DFT results

Within BEEF-vdW, Ta₉Nb₂ [C2/m, No. 12] is found to have a density of states within about 0.4 eV of the Fermi level of 1.361 states/eV per atom.
NpSi [P2₁/m, No. 11] (+3% biaxial strain parallel to (100)) was studied in LDA, where its density of states within about 0.4 eV of the Fermi level equals 2.420 states/eV per atom and its largest spin moment on one atom equals 3.055 μB.
Ta₂TiSi₃C₆ [P3m1, No. 156] (+1% biaxial strain parallel to (11-20)) was studied in HLE17 (remark: doubtful: the average over energy may be far from the value at the Fermi level itself, and can even change the other way), where its density of states within about 0.4 eV of the Fermi level equals 0.333 states/eV per atom.
SnGe [Pmma, No. 51] was studied in BLYP, where its density of states within about 0.4 eV of the Fermi level equals 0.188 states/eV per atom, its shear modulus (Hill average) equals 23.58 GPa, its Young's modulus (Hill average) equals 57.86 GPa, its Poisson's ratio (Hill average) equals 0.227, its Vickers hardness (empirical estimate) equals 3.561 GPa and its longitudinal speed of sound in a polycrystal equals 3.697 km/s.
Within r2SCAN+rVV10, Ta₆W₅Co [Immm, No. 71] is found to have a density of states within about 0.4 eV of the Fermi level of 0.595 states/eV per atom.
La6As2P3Te [C2/m] was studied in optB88-vdW, where its density of states within about 0.4 eV of the Fermi level equals 0.229 states/eV per atom.
Within r²SCAN, Au₂SnSb [Fd-3m, No. 227] (remark: doubtful: the k-mesh, or the interpolation on it, may be too coarse) is found to have a density of states within about 0.4 eV of the Fermi level of 0.401 states/eV per atom.
Zr3TaPt4Pd8 [I4/mmm] was studied in LDA, where its density of states within about 0.4 eV of the Fermi level equals 0.807 states/eV per atom.
PdFeOTe [Pmmn, No. 59] (parallel spins) was studied in PBEsol+SOC, where its density of states within about 0.4 eV of the Fermi level equals 0.741 states/eV per atom, its largest spin moment on one atom equals 2.828 μB and its largest orbital moment on one atom, in size equals 0.074 μB.
Within TASK, Ti₄Ir₂Si₃Ge [Amm2, No. 38] is found to have a density of states within about 0.4 eV of the Fermi level of 0.434 states/eV per atom.
C₁₃H₆Te₁₂ [P-1, No. 2] was studied in rVV10, where its density of states within about 0.4 eV of the Fermi level equals 0.126 states/eV per atom.
CuRh₂Te₄ [Fd-3m, No. 227] was studied in PBEsol, where its density of states within about 0.4 eV of the Fermi level equals 0.386 states/eV per atom.
Within PBEsol, FeCo₂Ir₂ZnGa₂ [P-4m2, No. 115] is found to have a density of states within about 0.4 eV of the Fermi level of 0.505 states/eV per atom, a spin polarisation near the Fermi level of -10.71 %, a largest spin moment on one atom of 2.921 μB and an energy relative to the P4mm order of 12.72 meV/atom.
Within r²SCAN, KRbLiHgF₆ [P4₂/mmc, No. 131] is found to have a density of states within about 0.4 eV of the Fermi level of 0.453 states/eV per atom and an energy relative to the F-43m order of -1.227 meV/atom.
Hf₃Mo₄N₇ [C2/m, No. 12] (constrained to the Hf₃V₄N₇ lattice) was studied in LDA, where its density of states within about 0.4 eV of the Fermi level equals 0.443 states/eV per atom.
MoAu₄ [C2/m, No. 12] (-1% biaxial strain parallel to (010)) was studied in r²SCAN, where its density of states within about 0.4 eV of the Fermi level equals 0.535 states/eV per atom and its largest spin moment on one atom equals 2.119 μB.
ErMoO₄ [I4₁/amd, No. 141] was studied in PBEsol, where its density of states within about 0.4 eV of the Fermi level equals 1.341 states/eV per atom, its spin polarisation near the Fermi level equals -67.41 % and its largest spin moment on one atom equals 2.432 μB.
Within r²SCAN, BaTa₄C₆ [P4/mmm, No. 123] (constrained to the BaTa₄O₆ lattice) is found to have a density of states within about 0.4 eV of the Fermi level of 0.496 states/eV per atom.
C₁₂H₈Br₂AuN₄ [P-1, No. 2] (under 7.5 GPa) was studied in MS-PBEl (remark: doubtful: the average over energy may be far from the value at the Fermi level itself, and can even change the other way), where its density of states within about 0.4 eV of the Fermi level equals 0.103 states/eV per atom.
Within HSE06, Si4Ge7C5 [Pm] is found to have a density of states within about 0.4 eV of the Fermi level of 0.160 states/eV per atom.
Fe₅Co₆In [Immm, No. 71] (-1.6% biaxial strain parallel to (001)) was studied in HSE06, where its density of states within about 0.4 eV of the Fermi level equals 0.134 states/eV per atom, its spin polarisation near the Fermi level equals 68.12 % and its largest spin moment on one atom equals 3.247 μB.
Within r²SCAN, Ta₃Mn₈Mg [P3m1, No. 156] is found to have a density of states within about 0.4 eV of the Fermi level of 0.856 states/eV per atom, a spin polarisation near the Fermi level of 24.04 % and a largest spin moment on one atom of 1.961 μB.
Within MS1, Ni₇Zn₃ [C2/m, No. 12] (treated as non-magnetic) is found to have a density of states within about 0.4 eV of the Fermi level of 0.959 states/eV per atom.
CuSeO3 [P21/m] (on the lattice of AgSeO3) was studied in PBEsol, where its density of states within about 0.4 eV of the Fermi level equals 0.458 states/eV per atom, its spin polarisation near the Fermi level equals -24.74 % and its largest spin moment on one atom equals 0.391 μB. Experimentally, unstrained CuSeO3 (monoclinic, P21/c) has an ordered moment of 0.46 μB (for Cu, 1.5 K, neutron diffraction).